Simulation summary

| Crystal | Symmetry | Case | Theory | Remark | Result | experiment |
|---|---|---|---|---|---|---|
| Zn2SO | Cm | +4.5% shear strain between [001] and [100] | GLLB-SC | doubtful | hole mass (harmonic mean over directions) 0.627 m_e | - |
| BiLiMg | P4/nmm, No. 129 | - | PBEsol | - | elastic constant C33 57.75 GPa; elastic constant C44 24.44 GPa | - |
| ordered Sc$_{0.5}$In$_{0.5}$N | R-3m, No. 166 | - | MACE-MPA-0 (machine-learned potential) | - | volume 12 Å³/atom | - |
| N$_{5}$Sc$_{4}$Y | R-3m, No. 166 | - | PBEsol | - | volume 12 Å³/atom | - |
| O$_{5}$SSn$_{2}$ | C2/m, No. 12 | - | r²SCAN | - | hole mass (harmonic mean over directions) 1.282 m_e | - |
| EuIn$_{4}$Na$_{2}$ | Cmcm, No. 63 | - | PBE+U | - | volume 30 Å³/atom | - |
| Al3PSb2 | I-4m2 | - | r²SCAN | without LO-TO splitting | highest zone-center phonon frequency 389 cm-1 | - |
| Cd$_{3}$GeIn$_{2}$O$_{8}$ | Cm, No. 8 | biaxial ε$_{∥}$ = +2.25%, (001) plane | SevenNet-0 (machine-learned potential) | - | volume 14 Å³/atom | - |
| FeH$_{6}$MgSr | F-43m, No. 216 | - | PBE | - | mean electron effective mass 0.93 m_e | - |
| Br$_{4}$Cr$_{2}$FeInO$_{4}$ | - | ultrathin sheet | PBE | not the ground state | mean distance to the nearest neighbour 2.203 Å; height between the outermost atoms 5.600 Å; lattice constant a 3.903 Å; lattice constant b 6.898 Å; mean distance from the Br site to its 2 nearest neighbours 2.557 Å | - |
| B1 rubidium chloride | - | - | PBEsol | - | theoretical band gap 4.9 eV | band gap = 8.3 eV |
| titanium(IV) oxide (TiO$_{2}$) | P6$_{2}$22, No. 180 | - | MACE-MPA-0 (machine-learned potential) | - | volume 20 Å³/atom | TiO2 (P42/mnm): volume = 10.40 Å³/atom (diffraction) |
| Hf$_{3}$N$_{2}$Nb | Amm2, No. 38 | - | PBEsol | - | formation energy -1.3 eV/atom | - |
| AgCu$_{2}$Ni | R-3m, No. 166 | - | WC | - | formation energy 0.2 eV/atom | - |
| Ba3ScVO6 | C2/c | - | PBE+U | - | net magnetic moment 0.2 μB/atom | - |
| S$_{4}$SnV | P3m1, No. 156 | biaxial ε$_{∥}$ = +0.5%, (0001) plane | PET-OMat-S+D3(BJ) (machine-learned potential) | - | energy relative to the unstrained cell 0.424 meV/atom; mean in-plane stress, positive in tension 0.677 GPa | - |
| ordered PbSe$_{0.4}$Te$_{0.6}$ | C2/m, No. 12 | biaxial ε$_{∥}$ = +0.5%, (001) plane | PBEsol | - | hole mass (harmonic mean over directions) 0.106 m_e; energy relative to the unstrained cell 0.461 meV/atom; mean in-plane stress, positive in tension 0.484 GPa | - |
| Zn2GeSiN4 | Pc | +2% uniaxial strain along [001] | PBEsol | - | hole mass (harmonic mean over directions) 0.728 m_e; energy relative to the unstrained cell 3.699 meV/atom; uniaxial stress, positive in tension 5.677 GPa | - |
| Pb3CdSn2Te6 | Amm2 | -3% biaxial strain in the (100) plane, other dimensions held | PBE | - | mean distance to the nearest neighbour 3.065 Å; shortest distance from Te to its first shell of neighbours 2.977 Å; longest distance from Te to its first shell of neighbours 3.241 Å | - |
| S$_{4}$SnZr | - | ultrathin sheet, lattice fixed to that of ZrSnSe$_{4}$ | r²SCAN | - | electron affinity 6.4 eV | - |
| beta-CuBr | P63mc | - | PET-OMAD-S (machine-learned potential) | without LO-TO splitting | highest zone-center phonon frequency 181 cm-1 | CuBr (F-43m): highest zone-centre phonon = 138 cm⁻¹ (single crystal, 80 K, Raman) |
| Al$_{3}$BIn$_{2}$N$_{6}$ | P3m1, No. 156 | - | PBE | - | density 4.832 g/cm³; mean distance to the nearest neighbour 1.874 Å; lattice constant a 3.193 Å; lattice constant c 15.78 Å; mean distance from the In site to its 4 nearest neighbours 2.100 Å | - |
| InGaSeTe | P-3m1 | - | B3LYP | doubtful: the step to a band edge, which was taken from another method's bands, may not hold here | theoretical band gap 0.0 eV | - |
| SnTa$_{2}$Zn | Pmmm, No. 47 | (001) biaxial strain, ε$_{∥}$ = +1.6%, ε$_{⊥}$ = 0 | SCAN | doubtful | mean Fermi velocity 4.664 10⁵ m/s | - |
| C$_{3}$Si$_{2}$W | P3m1, No. 156 | - | PBEsol | - | formation energy 0.1 eV/atom | - |
| plumbous oxide (PbO) | - | ultrathin sheet | r²SCAN | - | theoretical band gap 3.1 eV | - |
| Bi$_{2}$MnTe$_{4}$ | - | ultrathin sheet | r²SCAN | - | largest spin moment on one atom 4.331 μB | - |
| PbZnS2 | R-3m | at 4 GPa | PET-OMat-S (machine-learned potential) | - | volume 20 Å³/atom | - |
| silicon(IV) oxide (SiO$_{2}$) | C2/c, No. 15 | - | SevenNet-0 (machine-learned potential) | - | volume 16 Å³/atom | volume = 17.22 Å³/atom (diffraction) |
| BaO$_{9}$Sn$_{3}$Sr$_{2}$ | P4/mmm, No. 123 | biaxial ε$_{∥}$ = -1.5%, (001) plane | PBE | - | mean electron effective mass 0.19 m_e | - |
| FeO$_{4}$Sb$_{2}$ | P4$_{2}$/mbc, No. 135 | - | LDA | doubtful: it includes the strain energy of another functional's geometry | formation energy -1.3 eV/atom | - |
| Ge$_{2}$NiPt | Pmc2$_{1}$, No. 26 | biaxial ε$_{∥}$ = +1.2%, (001) plane | PBE | - | density of states within about 0.2 eV of the Fermi level 0.336 states/eV per atom; energy relative to the unstrained cell 2.138 meV/atom; mean in-plane stress, positive in tension 1.934 GPa | - |